As measured, NiS (P63/mmc) has a volume of 13.60 Å³/atom (diffraction). When alpha-NiS (P63/mmc) is calculated with r²SCAN+rVV10, the atomic volume is 13 Å³ per atom.

Experimentally, GeO2 (P42/mnm) has a volume of 9.22 Å³/atom (diffraction). When alpha-cristobalite GeO2 (P41212) is calculated with PBE+D3(BJ), the atomic volume is 14 Å³ per atom.

When Al2Ag3In3 (P-6m2) is calculated with PET-MAD-S 1.6 (machine-learned potential), the lowest optical-branch frequency at the BZ center (negative for an imaginary mode) is -29.72 cm-1.

We ran PBEsol on BiSbS3 (C2) and found that its mass density is 5.836 g/cc, its mean nearest-neighbor separation is 2.559 angstrom, its lattice parameter along the a axis is 9.877 angstrom, its b lattice parameter is 7.455 angstrom, its lattice parameter c is 6.900 angstrom and its β (conventional cell) is 107.0 degrees.

We ran WC on PtCuSn2 (P-3m1) and found that its B0 is 112 GPa.

When BaCaSn2O6 (P4/mmm) is calculated with PBEsol, the formation energy per atom is -2.3 eV atom⁻¹.

We ran LDA+U on RbMnBr3 (P63/mmc) (ferromagnetic (0001) planes stacked antiferromagnetically) (remark: doubtful: it includes the strain energy of another functional's geometry) and found that its energy referenced to the solution from a ferromagnetic initial guess is -49.06 meV per Mn atom.

In experiments on ZnSnAs2 (chalcopyrite, I-42d), the band gap is 0.73 eV (at Γ). When ZnSnAs2 (P3m1) is calculated with PBE0, the theoretical min. direct gap is 0.517 eV.

We ran HSE06@PBE on ordered ZnS0.625Se0.375 (P3m1) (under biaxial strain of +1% in the (0001) plane) and found that its theoretical bandgap is 2.5 eV.

When K4BiNbCl12 (R-3m) is calculated with MACE-MPA-0 (machine-learned potential), the formation energy per atom is -1.6 eV atom⁻¹.

We ran r²SCAN+D3(BJ) on In2Ga6Te3Se5 (P3m1) (at 0.5 GPa) and found that its electron effective mass m* is 0.13 mₑ.

We ran LDA on In3P2As (I-4m2) and found that its formation energy per atom is -0.2 eV atom⁻¹.

When PtCo3Sn2Si2 (Pm) is calculated with PBEsol, the electronic density of states near the Fermi level (within about 0.2 eV) is 0.610 states/eV per atom.

In the lab, WSe2 (2H (Bernal-stacked) bilayer, P63/mmc) shows a hole mass of 0.38 m_e (few layers, 2 layers, scanning SET compressibility). When 2H-WSe2 (P63/mmc) (-1% biaxial strain in the (0001) plane) is calculated with GFN1-xTB (tight binding), the orientationally averaged effective hole mass (harmonic average) is 0.845 mₑ, the strain energy per atom is 2.422 meV per atom and the mean biaxial stress (tension positive) is -2.109 GPa.

We ran r2SCAN on CdPb3Te4 (Pm-3m) and found that its theoretical bandgap is 0.0 eV.

When AuAg3 (Cmmm) (+1.2% shear strain between [010] and [100]) is calculated with AM05, the electronic density of states near the Fermi level (within about 0.2 eV) is 0.281 states/eV per atom, the strain energy per atom is 0.303 meV per atom and the shear stress τ is 0.498 GPa.